DFT results

compound  space group  theory  remark  result  experiment
C40 tantalum disilicide  #181  r²SCAN  -  high-frequency edge of the phonon DOS 417 1/cm; average phonon frequency ⟨ω⟩ 260 1/cm; equivalent Debye temperature for the first phonon frequency moment 499 K; max. phononic bandgap width 18 1/cm; zero-point energy 48.4 meV per atom; specific heat capacity at constant volume cV (T = 298 K) 0.274 J/(g K)  Debye temperature 552 K (from elastic constants, resonant ultrasound)
CsNdO2  #194  r²SCAN  -  high-frequency edge of the phonon DOS 473 1/cm; ωLO,max at Γ 456 1/cm; average phonon frequency ⟨ω⟩ 210 1/cm; equivalent Debye temperature for the first phonon frequency moment 403 K; max. phononic bandgap width 8 1/cm; zero-point energy 39.1 meV per atom  -
TiMo2AlC2 MAX phase  -  r²SCAN  -  high-frequency edge of the phonon DOS 725 1/cm; average phonon frequency ⟨ω⟩ 368 1/cm; equivalent Debye temperature for the first phonon frequency moment 706 K; max. phononic bandgap width 169 1/cm; zero-point energy 68.4 meV per atom; specific heat capacity at constant volume cV (T = 298 K) 0.389 J/(g K)  -
Mg2NiWO6  #146  r²SCAN+U  -  high-frequency edge of the phonon DOS 828 1/cm; ωLO,max at Γ 827 1/cm; average phonon frequency ⟨ω⟩ 384 1/cm; equivalent Debye temperature for the first phonon frequency moment 737 K; max. phononic bandgap width 59 1/cm; zero-point energy 71.5 meV per atom  -
rubidium 2-thiobarbiturate  #12  r²SCAN  -  high-frequency edge of the phonon DOS 3222 1/cm; ωLO,max at Γ 3222 1/cm; average phonon frequency ⟨ω⟩ 887 1/cm; equivalent Debye temperature for the first phonon frequency moment 1701 K; max. phononic bandgap width 1344 1/cm; zero-point energy 164.9 meV per atom  -
Ba3UN4  #42  r²SCAN  -  high-frequency edge of the phonon DOS 665 1/cm; ωLO,max at Γ 657 1/cm  -
MnNbF6  #2  r²SCAN+U  -  high-frequency edge of the phonon DOS 663 1/cm; ωLO,max at Γ 663 1/cm; average phonon frequency ⟨ω⟩ 253 1/cm; equivalent Debye temperature for the first phonon frequency moment 485 K; max. phononic bandgap width 0 1/cm; zero-point energy 47.0 meV per atom  -
scheelite-type rubidium periodate  -  r²SCAN  -  high-frequency edge of the phonon DOS 884 1/cm; ωLO,max at Γ 884 1/cm; average phonon frequency ⟨ω⟩ 316 1/cm; equivalent Debye temperature for the first phonon frequency moment 606 K; max. phononic bandgap width 476 1/cm; zero-point energy 58.8 meV per atom  -
antimony trifluoride  #62  r²SCAN+rVV10  -  high-frequency edge of the phonon DOS 586 1/cm; ωLO,max at Γ 586 1/cm; average phonon frequency ⟨ω⟩ 240 1/cm; equivalent Debye temperature for the first phonon frequency moment 460 K; max. phononic bandgap width 41 1/cm; zero-point energy 44.6 meV per atom  -
Mo3Se4  R-3  r²SCAN  may be too low, without LO-TO splitting  high-frequency edge of the phonon DOS 299 1/cm  -
Ca(N2H4)2(BH4)2  #12  r²SCAN+rVV10  -  high-frequency edge of the phonon DOS 3485 1/cm; ωLO,max at Γ 3485 1/cm; average phonon frequency ⟨ω⟩ 1226 1/cm; equivalent Debye temperature for the first phonon frequency moment 2352 K; max. phononic bandgap width 912 1/cm; zero-point energy 228.0 meV per atom  -
In2SnS  #122  r²SCAN+rVV10  may be too low, without LO-TO splitting  high-frequency edge of the phonon DOS 251 1/cm  -